Q: What does PBEsol give for SrCoNi3O8 (R-3m)?
A: The density is 4.751 g/cm³, the mean distance to the nearest neighbour is 1.923 Å, the lattice constant a is 5.608 Å, the lattice constant c is 17.34 Å and the mean distance from the Sr site to its 6 nearest neighbours is 2.519 Å.

Q: What does MACE-MPA-0 (machine-learned potential) give for Fe3Mn2PdNi6 (Pmm2)?
A: The lowest optical phonon at the zone centre (negative if imaginary) is 97.91 cm⁻¹.

Task: estimate the SCAN result for Bi8O8Te3S (P4/mmm) (+4.5% shear strain between [110] and [001]).
Answer: density of states within about 0.4 eV of the Fermi level 0.033 states/eV per atom

Task: estimate the HSE06 result for cubic perovskite CsCdF3 (Pm-3m).
Answer: density 5.447 g/cm³, mean distance to the nearest neighbour 2.446 Å, lattice constant a 4.517 Å and mean distance from the Cs site to its 12 nearest neighbours 3.194 Å
When CsCdF3 (Pm-3m) is measured, the density is 5.639 g/cm³ (perovskite (cubic), 298 K, X-ray) and a = 4.465 Å (295 K, X-ray diffraction).

Task: estimate the r2SCAN result for MgTi2O4 (Cmcm).
Answer: volume 9.8 Å³/atom

Q: What does SCAN+rVV10 give for K2ZrPoO6 (Fm-3m)?
A: The energy of formation is -2.13 eV/atom.

Task: estimate the PBEsol result for ordered MgSnS1.5Se0.5 (R-3m).
Answer: density of states within about 0.2 eV of the Fermi level 0.056 states/eV per atom

Q: What does MS2 give for ordered Hf0.5Ti0.5O2 (P-42_1m) ((001) biaxial strain, ε_∥ = +1.6%, ε_⊥ = 0)?
A: The energy relative to the unstrained cell is 8.221 meV/atom and the mean in-plane stress, positive in tension is 7.160 GPa.

Task: estimate the TASK result for ScPbIO6 (P312).
Answer: mean electron mass 0.96 m_e

Q: What does PBEsol give for YUBi2 (P4/mmm)?
A: The bulk modulus is 64 GPa.

Q: What does r2SCAN give for Mn2CuCd (F-43m)?
A: The computed band gap is 0.00 eV.

Task: estimate the PBEsol result for ordered Ba0.75Ca0.25S (Pm-3m).
Answer: computed band gap 2.05 eV

Task: estimate the TASK result for Pb2SnO4 (I4/mmm) (under 3 GPa).
Answer: median energy of the optical transitions 7.283 eV

Q: What does r2SCAN give for GaAl3P3Bi (R3m)?
A: The hole mass (harmonic mean over directions) is 0.243 m_e, the shear modulus (Hill average) is 43.65 GPa, the Young's modulus (Hill average) is 109.5 GPa, the elastic constant C11 is 139.2 GPa and the elastic constant C12 is 44.81 GPa.

Task: estimate the r2SCAN result for Mg4Nb2S9 (P6_3/m).
Answer: energy of formation -1.30 eV/atom

Q: What does r2SCAN give for AgBiTe2 (I-42d)?
A: The mean electron mass is 0.68 m_e.

Task: estimate the r2SCAN result for Ca2CoCuO4 (Immm) (ordered Immm structure with 100% unlike-atom pairs) (remark: doubtful).
Answer: energy relative to the Cmmm order 38.37 meV/atom

Q: What does PBEsol+DMFT give for NiAu (Pm-3m) (in the PdAu lattice)?
A: The largest lasting moment of a d shell in the paramagnet is 0.670 μB, the largest instantaneous moment of a d shell is 1.037 μB and the mass enhancement of the quasiparticles is 4.762.

Q: What does HSE06 give for CaZnPH (P63mc) (remark: doubtful: it includes the strain energy of another functional's geometry)?
A: The energy of formation is -0.76 eV/atom.

Q: What does PET-OMat-S (machine-learned potential) give for Mn6GaGe (P4/mmm) (+1% biaxial strain in the (100) plane)?
A: The volume is 12.2 Å³/atom.

Task: estimate the HSE06 result for ordered Mg0.5Hg0.25Zn0.25S (R3m) (ordered R3m structure with 20% unlike-atom pairs).
Answer: volume 22.8 Å³/atom

Task: estimate the PBEsol+SOC result for LaY2RhPd2Al3 (Amm2) (+3% uniaxial strain along [001]).
Answer: density of states within about 0.2 eV of the Fermi level 0.686 states/eV per atom

Task: estimate the rVV10 result for CrIrTe (Cmcm) (under 4 GPa).
Answer: density of states within about 0.2 eV of the Fermi level 0.443 states/eV per atom, shear modulus (Hill average) 63.33 GPa, Young's modulus (Hill average) 154.2 GPa and Poisson's ratio (Hill average) 0.218

Task: estimate the MACE-MPA-0 (machine-learned potential) result for TiMnCo6 (P4/mmm).
Answer: bulk modulus 152 GPa

Task: estimate the PBEsol+DMFT result for Co4Pt5Ni (P4/mmm) (under 1.5 GPa).
Answer: largest lasting moment of a d shell in the paramagnet 1.407 μB, largest instantaneous moment of a d shell 1.853 μB and mass enhancement of the quasiparticles 2.938

Task: estimate the r2SCAN result for YTaO4 (P-4m2) (under 2.5 GPa) (remark: doubtful).
Answer: mean electron mass 0.73 m_e

Q: What does PBEsol give for Fe2RuMn3Ni2 (R3m) (remark: doubtful)?
A: The energy of formation is 0.08 eV/atom.

Q: What does r²SCAN+D3(BJ) give for ordered Zr0.5Ti0.5Te2 (P2/m) ((100) in-plane biaxial strain of +2.4%)?
A: The volume is 29.8 Å³/atom.

Q: What does rev-vdW-DF2 give for Zr4GeSSe9 (Cm)?
A: The volume is 24.6 Å³/atom.

Q: What does Hartree-Fock give for CaBiO3 (R-3)?
A: The onset of strong absorption (10 per μm) is 8.674 eV, the reflectance at 589 nm is 8.228 %, the refractive index at 589 nm is 1.804, the extinction coefficient at 589 nm is 0.000, the refractive index at 193 nm is 1.995 and the extinction coefficient at 193 nm is 0.000.

Q: What does PBEsol give for VMn2 (Fd-3m)?
A: The Poisson's ratio (Hill average) is 0.353, the longitudinal speed of sound in a polycrystal is 7.068 km/s, the transverse speed of sound in a polycrystal is 3.365 km/s and the elastic Debye temperature is 500.6 K.

Task: estimate the r2SCAN result for ordered AlTe0.5S0.5 (P4/mmm) (in the Ga2TeS lattice).
Answer: computed band gap 0.00 eV